Calculated properties

Calculations on the (0001) As1 Be1 I1 Zn1 surface in P3m1, no. 156 with band alignment (HSE06, as a correction to r2SCAN+rVV10) (remark: from the mean of two unlike faces) yield a height of the HSE06 conduction band edge above the water reduction level at pH 7 of 1.22 eV, a VBM offset below the O₂/H₂O redox level at pH 7 (HSE06) of -1.10 eV and a min(HER margin, OER margin) at pH = 7 (HSE06, most stable surface) of -1.10 eV. With r2SCAN+rVV10, we obtain for LiRhAl2 in Fm-3m a compression modulus of 132 GPa. With DFT-r2SCAN, we obtain for Ir2 Na1 O12 Sr3 Ta2 in R-3, no. 148 a magnetic moment of 0.05 μB per atom. With r2SCAN+U, we obtain for Co2 O6 Sr3 in C2/m, no. 12 a magnetic moment of 0.00 μB per atom. In experiments on Co2 O6 Sr3 (R-3c), the saturation moment per atom is 0.4091 μB (powder, in a saturating field, SQUID magnetometry). With GW (G₀W₀@r2SCAN), we obtain for Na2 S6 Sc2 Sn1 in C2/m, no. 12 (start: r²SCAN) a calculated VBM–CBM gap of 2.73 eV. With r2SCAN+rVV10, we obtain for Bi2 Cu2 O4 Pb2 Se1 Te1 in P4mm, no. 99 a shear modulus of elasticity of 27 GPa and a Young's modulus E of 69 GPa. With DFT-r2SCAN, we obtain for the (10-10) surface of Rb2TiSi3O9 in P63/m (another cut) (remark: may be polar) a surface energy σ of 2.07 J/m². With DFT-r2SCAN, we obtain for the (01-12) Li2 Mg1 Ni3 O8 surface in R-3m, no. 166 (no spin) (remark: may be polar) a surface energy σ of 1.41 J/m². With the study of doping limits (r2SCAN, against HSE06's band edges), we obtain for Al2 Cu1 Li1 O8 Zn4 in Pm, no. 6 a p-type Fermi level limit above E_v of 0.86 eV, an n-type doping limit below the conduction band minimum of 0.95 eV and a minimum of the electron and hole doping limits of 0.86 eV. Calculations on LaDyO3 (lanthanum dysprosium oxide) in Pnma, no. 62 with DFT-HSE06 (remark: 4f levels left out) yield a calculated VBM–CBM gap of 6.31 eV. With learned potential, on a structure that it relaxed and DFT didn't, we obtain for the (31-3) Ir1 Pt1 surface in C2/m, no. 12 (slab: large) an E_ads of H2O (MLIP energy and geometry, no DFT relaxation) of -0.52 eV, an E_ads of NH3 (MLIP energy and geometry, no DFT relaxation) of -1.35 eV and a ΔΔE_ads(H2O − NH3) (relaxed and evaluated with the same ML potential, not DFT-relaxed) of 0.83 eV. With GW (G₀W₀@r2SCAN), we obtain for β-gallium monosulfide (start: r²SCAN) a calculated VBM–CBM gap of 2.71 eV. Experimentally, it has a band gap of 2.5 eV. Calculations on ordered HgSn0.5Si0.5P2 in I-4, no. 82 with DFT-r2SCAN yield a mean atomic volume of 23.2 Å³ per atom. With DFT-r2SCAN, we obtain for Fe2O3 (diiron trioxide) in C2/m, no. 12 a shear modulus of elasticity of 27 GPa and a Young's modulus E of 73 GPa. When Fe2O3 (hematite, R-3c) is measured, the shear modulus is 91 GPa (298 K, isotropic average) and the Young's modulus is 200 GPa (approximate). Calculations on Ca5 O13 V3 in P-6, no. 174 with DFT-r2SCAN yield a mean atomic volume of 14.0 Å³ per atom. With DFT-r2SCAN, we obtain for the (53-3) Al1 Os1 Ru6 Ti6 surface in C2/m, no. 12 a surface energy σ of 3.04 J/m². With DFT-r2SCAN, we obtain for PtAu3Al4 in R3 a density of 11.66 g/cm3, a signed distance to the hull of all other phases (positive above) of 91 meV atom⁻¹, a cohesive energy (E_coh) of 4.30 eV atom⁻¹ and a DOS at the Fermi level of 0.23 per eV per atom. With DFT-r2SCAN, we obtain for the (001) Mo1 O28 Si8 Y7 surface in P1, no. 1 a surface energy σ of 1.11 J/m². With DFT-HSE06, we obtain for N4 Ti1 Zr2 in Pnma, no. 62 a magnetic moment of 0.00 μB per atom. With DFT-r2SCAN, we obtain for Ge3 O32 Rh1 Sb1 Sn11 in C2/m, no. 12 a shear modulus of elasticity of 101 GPa and a Young's modulus E of 261 GPa. Calculations on As1 Ga1 O8 Zr2 in I-4, no. 82 with DFT-r2SCAN yield a compression modulus of 219 GPa. Calculations on Zn2SnGeN4 in Pna21 with r2SCAN+rVV10 yield a formation energy of -0.26 eV atom⁻¹. With DFT-r2SCAN, we obtain for TaGe in P213 a density of 12.63 g/cm3, a signed distance to the hull of all other phases (positive above) of 18 meV atom⁻¹, a cohesive energy (E_coh) of 6.23 eV atom⁻¹ and a DOS at the Fermi level of 0.31 per eV per atom. With DFT-r2SCAN, we obtain for In1 Pd4 Pt3 in C2/m, no. 12 a compression modulus of 202 GPa. With DFT-r2SCAN, we obtain for Fe15 Mn40 P1 in P1, no. 1 a shear modulus of elasticity of 55 GPa and a Young's modulus E of 136 GPa. Calculations on a neutral Bi vacancy in Bi3SbTe6 in P21/m (Bi-rich) with r2SCAN+rVV10 yield a defect formation enthalpy ΔH_f of 1.82 eV. Calculations on MgSeO4·3H2O in P213 with DFT-HSE06 yield a calculated VBM–CBM gap of 6.18 eV. With GW (G₀W₀@r2SCAN), we obtain for O48 Pb16 Pd1 Ti12 Zr3 in P4mm, no. 99 (start: r²SCAN) a calculated VBM–CBM gap of 2.62 eV. Calculations on N5 V6 in Cmmm, no. 65 with DFT-r2SCAN yield a mean atomic volume of 9.4 Å³ per atom. Calculations on AuHf7O16 in P1 with DFT-r2SCAN yield a formation energy of -3.25 eV atom⁻¹. With r2SCAN+rVV10, we obtain for B36 N36 Ni1 in P3m1, no. 156 a shear modulus of elasticity of 93 GPa and a Young's modulus E of 229 GPa. With DFT-HSE06, we obtain for Al4Ge3O12 in P21212 (carriers: electrons) a HSE06 minimum same-k energy spacing from the lowest conduction band to the next near the conduction band minimum (up to 5 eV) of 1.76 eV.